crystal  space group  system  functional  remark  result  measured
S1 Se1 Sn3 Te1  I4mm  +2% biaxial strain in the (100) plane  CHGNet 0.3.0 (machine-learned potential)  -  V/N 29.3 Å3/atom  -
Li2 O6 Sb1 Ta1  R-3  -  PET-OMat-S (machine-learned potential)  -  V/N 10.8 Å3/atom  -
Fe1 Pd1 V6  Pm-3  -  SevenNet-l3i5 (machine-learned potential)  -  Hill shear modulus 55.39 GPa; VRH Young's modulus 151.8 GPa; elastic constant C11 259.3 GPa; elastic constant C12 162.1 GPa; elastic constant C44 60.42 GPa; ν_VRH 0.370  -
SrGa2  P6/mmm  -  PBE  -  V/N 26.6 Å3/atom  -
Co4 Ge1 Si3  P21  +1.5% uniaxial strain along [001], other dimensions held  PET-OMat-S (machine-learned potential)  -  energy difference ΔE with respect to the unstrained lattice 2.508 meV per atom; uniaxial stress (+ tensile, − compressive) 4.661 GPa  -
Co1 Pb2 S4 Zn1  P4/mmm  -  PBEsol  doubtful  max. atomic spin moment ms 1.303 Bohr magnetons  -
WCrO6  Amm2  -  r2SCAN+rVV10  -  formation energy from the elements -1.87 eV/atom  -
PtS2  P-3m1  -0.8% uniaxial strain along [1-100]  PBE+D3(BJ)  -  softest optical mode frequency at q = 0 (negative if unstable) 293.0 cm⁻¹  -
Au1 In2 Sb1  F-43m  on the lattice of Li2AuSb  SCAN  -  average DOS within approximately ±0.2 eV of the Fermi level 0.423 states/eV per atom; mean Fermi velocity ⟨vF⟩ 9.560 10⁵ m/s  -
Pt1 S1  P42/mmc  -  PBEsol  -  V/N 18.3 Å3/atom  volume 18.36 Å³/atom (diffraction)
FeP  P63/mmc  -  LDA  without LO-TO splitting  highest-frequency Γ mode without LO–TO splitting 379 cm⁻¹  -
O6 Pb2 Ti1 Zr1  P4mm  -1% uniaxial strain along [110]  SCAN  -  theoretical band gap Eg 2.04 eV  -
AgIn  P-6m2  -  PET-OMat-S (machine-learned potential)  -  V/N 21.5 Å3/atom  -
Li2 O2 Pb1  C2/c  -  PBE  -  effective mass of electrons 0.61 m_0  -
Ca1 O6 Sn2 Sr1  Amm2  -  PBEsol  doubtful  orientationally averaged effective hole mass (harmonic average) 1.332 m_0  -
Ge1 N2 O1 Si1  Cc  -3% biaxial strain in the (010) plane  LDA  doubtful  orientationally averaged effective hole mass (harmonic average) 2.162 m_0  -
O3 Sr1 V1  Pm-3m  on the lattice of SrMoO3  PBE  -  nearest-neighbor distance averaged over all atoms 2.164 angstrom; average distance from the V site to its 6 nearest neighbors 1.999 angstrom  -
Al1 Cu1 La4 O8  C2/m  -1.2% biaxial strain in the (010) plane  PBEsol  -  a-axis lattice constant 12.34 angstrom; lattice parameter b 5.403 angstrom; unit cell dimension c 5.535 angstrom; crystallographic density Dx 6.968 g/cm^3; nearest-neighbor distance averaged over all atoms 2.080 angstrom; minimum first-shell coordination distance d_min of Al 1.827 angstrom  -
O2 Th1  P42/mnm  -  r2SCAN  -  ΔE vs. fluorite phase 229.9 meV per atom  -
Ge2 S1 Te1  R3m  -  PBEsol  -  V/N 22.4 Å3/atom  -
Hf1 O8 Ti2 Zr1  Pmm2  -  PBE+D3(BJ)  -  formation energy from the elements -3.22 eV/atom  -
Br5 Cd1 Cl1 Cs2 Sn1  Amm2  at 4 GPa  SevenNet-0 (machine-learned potential)  -  V/N 32.7 Å3/atom  -
PdReS2Se2  P3m1  -  rev-vdW-DF2  -  net magnetic moment μ 0.15 μB per atom  -
W2ZrS6  P3m1  -  LDA  doubtful: it includes the strain energy of another functional's geometry  formation energy from the elements -1.11 eV/atom  -